DFT results

We ran rev-vdW-DF2 on HfSeS (P3m1) (1 + 1 superlattice) and found that its highest phonon frequency at q = 0 for the cell used in the calculation is 299.3 1/cm.

When SrCl2 (Pnma) is calculated with hybrid DFT (HSE06), the highest phonon frequency at q = 0 for the cell used in the calculation is 210.7 1/cm.

We ran r²SCAN+rVV10 on Sn6As5P (Cm) and found that its highest phonon frequency at q = 0 for the cell used in the calculation is 301.3 1/cm and its mixing enthalpy with respect to C2/m SnP and C2/m SnAs is 1.695 meV/atom.

We ran PET-OMat-S (machine-learned potential) on scheelite-type ScVO4 and found that its highest phonon frequency at q = 0 for the cell used in the calculation is 792.6 1/cm.

We ran DFT-PBEsol on Fr2Na3Cl5 (C2/m) and found that its highest phonon frequency at q = 0 for the cell used in the calculation is 195.5 1/cm.

We ran DFT (r2SCAN) on B2 RuAl (Pm-3m) and found that its highest phonon frequency at q = 0 for the cell used in the calculation is 361.5 1/cm, its νH is 0.275, its aggregate compressional wave velocity VP is 6.896 km/s, its transverse acoustic velocity vT in polycrystalline form is 3.844 km/s and its ΘD (elastic) is 538.3 K. In experiments on it, the Poisson's ratio is 0.28 (polycrystal, experimental column of Table 8).

We ran DFT (r2SCAN) on CdCu2O3 (Pmmn) and found that its highest phonon frequency at q = 0 for the cell used in the calculation is 577.0 1/cm.

We ran hybrid DFT (HSE06) on Cs3NaMoWO8 (P3m1) and found that its highest phonon frequency at q = 0 for the cell used in the calculation is 961.7 1/cm and its mixing enthalpy with respect to P-3m1 Cs3NaMo2O8 and P-3m1 Cs3NaW2O8 is 0.024 meV/atom.